Calculated properties

Q: What does PBE+U give for trigonal tungsten iron oxide (W2Fe4O9) (space group P-3c1)?
A: The volume is 11 Å³ per atom.

Task: estimate the LDA result for tetragonal lead calcium chloride (Pb2CaCl6) (space group I4/mmm).
Answer: theoretical band gap 2.9 eV

Q: What does LAK give for trigonal MoNbCN (space group P3m1) (+1% uniaxial strain along [0001])?
A: The theoretical band gap is 0.0 eV.

Q: What does PET-OMat-S (machine-learned potential) give for trigonal hafnium tantalum vanadium nitride (HfTaVN3) (space group P3m1)?
A: The elastic constant C44 is 167.1 GPa, the Poisson's ratio (Hill average) is 0.316, the longitudinal speed of sound in a polycrystal is 5.807 km/s, the transverse speed of sound in a polycrystal is 3.012 km/s and the elastic Debye temperature is 458.7 K.

Q: What does PET-OMat-S (machine-learned potential) give for orthorhombic intermetallic Ag5AuSn2 (space group Pmm2)?
A: The volume is 19 Å³ per atom.

Q: What does LDA give for rhombohedral intermetallic Au2AgSn3 (space group R-3c)?
A: The theoretical band gap is 0.0 eV.

Q: What does r²SCAN give for monoclinic indium gallium aluminum antimonide (InGa4AlSb6) (space group Cm) (+1.5% biaxial strain in the (001) plane)?
A: The energy relative to the unstrained cell is 3.896 meV/atom and the mean in-plane stress, positive in tension is 1.400 GPa.

Q: What does MACE-MPA-0 (machine-learned potential) give for tetragonal gold zirconium sulfide (Au4ZrS4) (space group I-42m) (remark: without LO-TO splitting)?
A: The top optical phonon is 288 cm⁻¹.

Experimentally, unstrained MoN (P63mc) has a volume of 10.01 Å³/atom (diffraction).
Q: What does MACE-MPA-0 (machine-learned potential) give for δ-MoN (space group P63mc) (-1% uniaxial strain along [0001])?
A: The volume is 10 Å³ per atom.

Task: estimate the GGA-PBE result for tetragonal silver yttrium germanide (AgY2Ge2) (space group P4/mbm) (-1% biaxial strain in the (100) plane) (remark: doubtful: the average over energy may be far from the value at the Fermi level itself, and can even change the other way).
Answer: density of states within about 0.2 eV of the Fermi level 0.520 states/eV per atom

Task: estimate the MACE-MPA-0 (machine-learned potential) result for rhombohedral HfZn2SiO6 (space group R3) (remark: without LO-TO splitting).
Answer: top optical phonon 672 cm⁻¹

Q: What does r²SCAN give for monoclinic hafnium zirconium titanium oxide (HfZrTi2O8) (space group P2)?
A: The lattice constant a is 4.778 Å, the lattice constant b is 5.637 Å, the lattice constant c is 5.037 Å, the density is 6.040 g/cm³, the mean distance to the nearest neighbour is 1.917 Å and the β of the conventional cell is 90.27 °.